Bi2 Fe1 O6 Sr1 in R3
functional: PBEsol
atomic volume: 14.5 Å^3/atom

Al1 Cu2 Ga1 Y1 in I4mm
functional: SevenNet-l3i5 (machine-learned potential)
elastic stiffness c44: 22.14 GPa
Poisson's ratio from the Hill-averaged bulk and shear moduli: 0.390
polycrystalline longitudinal elastic wave velocity vl: 4.338 km/s
shear sound speed (polycrystalline): 1.842 km/s
elastic-constant Debye temperature TD: 239.2 K

Li1 Lu1 Ni1 Sn1 in F-43m
functional: LAK
directionally averaged hole effective mass (harmonic mean): 0.247 mₑ

Se3 Sn1 Zn1 in R-3
functional: MACE-MPA-0 (machine-learned potential)
bulk modulus: 28 GPa

Ag1 Cu4 Ga2 Li1 S8 in Amm2, pressure: 10 GPa
functional: r²SCAN
atomic volume: 16.9 Å^3/atom

Cd1 Se7 Zn6 in R3m, ε_biax = -0.75% in the (0001) plane
functional: PBEsol
average electron effective mass: 0.09 mₑ

Co2 Ge1 Mo1 Si2 Ti3 in Pm
functional: HSE12
calculated band gap: 0.00 eV

Mn1 Se4 Si1 in C2/m
functional: r²SCAN+rVV10
atomic volume: 21.4 Å^3/atom

BeCN2 in I-42d, +0.75% biaxial strain in the (001) plane
functional: r²SCAN
directionally averaged hole effective mass (harmonic mean): 1.791 mₑ
elastic strain energy: 0.210 meV/atom
average in-plane normal stress (+ tensile, − compressive): 0.917 GPa

C9H8BrNO in P-1, pressure: 6 GPa
functional: optB88-vdW
calculated Eg^dir: 2.659 eV

C10H16N2O2 in P-1, pressure: 1.5 GPa
functional: r²SCAN+D3(BJ)
minimum optical phonon frequency ω_min at the Γ point (imaginary modes negative): 90.28 cm-1

Br2 Cl4 Cs2 La1 Na1 in P4/mmm, P4/mmm-ordered, unlike-pair fraction 33%
functional: PET-OMAD-S+D3(BJ) (machine-learned potential)
ΔE vs. I4/mmm order: 39.24 meV/atom

Ag1 Ba1 Na1 S4 Ti1 in I-4
functional: PBEsol
elastic stiffness c44: 11.15 GPa

Rb2 Sn3 Te5 in C2/m
functional: HISS
average electron effective mass: 0.26 mₑ

Fe3 Ge1 in Fm-3m, +1.5% axial strain in the [111] direction
functional: MS2
density of electronic states g(E) within roughly 0.2 eV on either side of the Fermi level: 0.810 states/eV per atom
mean magnitude of the group velocity on the Fermi surface: 3.360 10⁵ m/s
spin polarization near the Fermi level: -29.30 %
largest on-site spin moment: 2.423 Bohr magnetons
elastic strain energy: 2.094 meV/atom
stress along the uniaxial loading direction (positive for tension): 1.170 GPa
observed: unstrained Fe3 Ge1 (Pm-3m): ordered moment = 2.2 μB (for Fe, by magnetisation measurements)

Al1 Cu1 Zr1 in Imma, +3% axial strain in the [010] direction
functional: r²SCAN
atomic volume: 16.5 Å^3/atom

Ba2 O6 Pb1 U1 in Fm-3m
functional: PBEsol
ρ_calc: 7.665 g cm⁻³
mean nearest-neighbour distance: 2.316 angstrom
lattice constant a: 8.909 angstrom
mean distance d_avg of the 6 nearest atoms from the Pb site: 2.388 angstrom

Co2 Ni1 Ru1 in Cm, +4.5% equibiaxial strain in (010), other strain components zero
functional: PBEsol
magnetization M: 0.98 μB/atom

Co9 Ta2 Ti1 in R3m
functional: MACE-MPA-0 (machine-learned potential)
G_Hill: 94.21 GPa
modulus of elasticity (Hill average): 247.4 GPa
elastic stiffness c11: 377.9 GPa
elastic stiffness c12: 172.2 GPa
elastic stiffness c13: 133.9 GPa
elastic stiffness c33: 353.8 GPa

As2 N2 O1 S1 Th4 in C222
functional: sX-LDA
strong-absorption onset (α = 10 μm⁻¹): 1.486 eV
R(589 nm): 35.47 %
index of refraction n for 589 nm light: 3.788
absorption index k at 589 nm: 0.747
index of refraction n for 193 nm light: 1.678
absorption index k at 193 nm: 1.706

Co1 Ga1 Hf4 in P4/mcc
functional: PBEsol
remark: without LO-TO splitting
highest phonon wavenumber at q = 0 (without LO–TO splitting): 229 cm-1

ordered Cs0.5K0.5ZnSb0.75P0.25 in Cm, +1.6% axial strain in the [001] direction
functional: r²SCAN
elastic strain energy: 1.834 meV/atom
stress along the uniaxial loading direction (positive for tension): 1.186 GPa

La2Pd2Tl in P4/mbm
functional: MACE-MPA-0 (machine-learned potential)
atomic volume: 25.5 Å^3/atom

As1 Gd1 Hg1 O1 in P4/nmm
functional: r²SCAN
formation enthalpy: -1.71 eV/atom